Calculated properties

[DFT (r2SCAN)] GdAgSi (P-62m): net magnetic moment = 2.35 μB per atom
[DFT (r2SCAN)] Heusler DyAg2In, (110)-oriented surface, 4.9 Å film: net magnetic moment = 1.17 μB per atom
[DFT-PBEsol] L10 NiPt (P4/mmm): net magnetic moment = 0.51 μB per atom [measured: Ni0.5Pt0.5 (alloy, Fm-3m): saturation moment per atom 0.22 μB (average moment per atom)]
[DFT (r2SCAN)] vanadium(III) oxyfluoride (VOF) (P4_12_12), (001)-oriented surface, 7.6 Å film: net magnetic moment = 0.67 μB per atom